- Tb2RuGe2 (C2/m): r²SCAN volume 20.7 Å³ per atom; vs experiment: volume 20.61 Å³/atom (diffraction)
- β-lead tellurite: r²SCAN+rVV10 volume 16.7 Å³ per atom; vs experiment: PbTeO3 (C2/c): volume 17.46 Å³/atom (295 K, diffraction)
- ErMoF6 (Fm-3m): r²SCAN+U formation energy -3.63 eV per atom
- Mg5ZnO6 (C2/m): HSE06 magnetic moment 0.00 μB per atom
- CuCd8In15Br32 (Cm): HSEsol formation energy -0.80 eV per atom
- Cu24Al7Ge (Imm2): r²SCAN calculated band gap 0.00 eV
- NaMg2Si3O8(OH) (P-1): TASK calculated excess of the least direct gap over the band gap in TASK 0.01 eV
- bismuth copper oxysulfide (BiCuOS) (P4/nmm): an optimally tuned hybrid (PBE-based) tuned share of exact exchange at short range 24.4 %, spread of the Wannier function that it's tuned on 0.72 Å²
- AlSb24As7S48 (Cm): HSE06 calculated band gap with spin-orbit coupling 1.94 eV
- Hf3Ni7Si4 (C2/m), (112) surface plane: RPBE adsorption energy of H by RPBE -0.64 eV
- Mn2Fe3Ga3 (Pmmm): r²SCAN bulk modulus 121 GPa
- YMgNi2Ge2 (P-3m1), (10-12) surface plane: PET-MAD adsorption energy of whole NH3 by a learned potential, which relaxed the structures -1.06 eV
- Cd11Zn4ZrTe16 (I-42m): r²SCAN+rVV10 density 5.70 g/cm³, energy above competing phases 72 meV/atom, cohesive energy 2.59 eV/atom
- Ti2Sn3O10 (P-42_1m): HSE06 calculated band gap 3.42 eV
- AgSn2Sb3 (Cc), (010) surface plane: r²SCAN+rVV10 surface energy 0.59 J/m²
- LuFe2 (P6_3/mmc): r²SCAN magnetic moment 1.28 μB per atom; vs experiment: LuFe2 (Fd-3m): net moment 0.967 μB/atom
- La2Ni2Ir (Immm), (112) surface plane, spin polarisation off: r²SCAN+rVV10 work function 2.85 eV
- VTe4 (P4/mcc), F interstitial (F_i): r²SCAN+rVV10 volume that one added F atom takes up 27.2 Å³, change of the cell's net moment with one F atom added 2.49 μB
- CsSc3Te4 (P6_3/mmc): r²SCAN+rVV10 (remark: with most of the surface rearranged) elongation of the equilibrium shape 1, flatness of the equilibrium shape 1.19, mean surface energy of the equilibrium shape 0.56 J/m², formation energy of a 5 nm particle -1.254 eV per atom, sphericity of the equilibrium shape 0.93
- Pd4Se (P-42_1c), (001) surface plane: r²SCAN+rVV10 work function 4.99 eV
- Ca4MgN (Cmcm): r²SCAN+rVV10 volume 28.1 Å³ per atom
- CoAl2F9 (P-3m1): r²SCAN shear modulus 60 GPa, Young's modulus 155 GPa
- Mg3Ag4 (R-3): r²SCAN formation energy -0.17 eV per atom
- Sc5Sn (Cmmm): r²SCAN (remark: the magnetic order is undecided) largest atomic moment 0.59 μB, magnetisation 0.23 T, size of the spin polarisation at Fermi level 35 %, lead of parallel spins over the best other order 1 meV per magnetic atom
- ThCd3 (P63/mmc): r²SCAN shear modulus 20 GPa, Young's modulus 56 GPa
- LaPt5Ge2 (I4/mmm), (001) surface plane: r²SCAN surface energy 0.07 J/m²
- Pd16B3 (C2/c), (10-1) surface plane: RPBE work function 4.28 eV
- samarium chromite (SmCrO3) (Pnma): r²SCAN+U (remark: 4f moments left out) largest atomic moment 2.38 μB, magnetisation 0.00 T, lead of parallel spins over the best other order -37 meV per magnetic atom
- TlBiSe2 (R-3m): r²SCAN density 7.86 g/cm³, energy above competing phases -49 meV/atom, cohesive energy 2.86 eV/atom
- Ti6GaC (R-3): r²SCAN density 4.93 g/cm³, energy above competing phases 94 meV/atom, cohesive energy 5.20 eV/atom, states at Fermi level 0.65 per eV per atom
- Ni3O2(BO3) (Pbam): r²SCAN density 5.48 g/cm³, energy above competing phases -28 meV/atom, cohesive energy 5.40 eV/atom, states at Fermi level 0.13 per eV per atom
- GaAl3Sb4 (P-43m), (210) surface: r²SCAN+rVV10 (remark: may be polar) surface energy 0.98 J/m²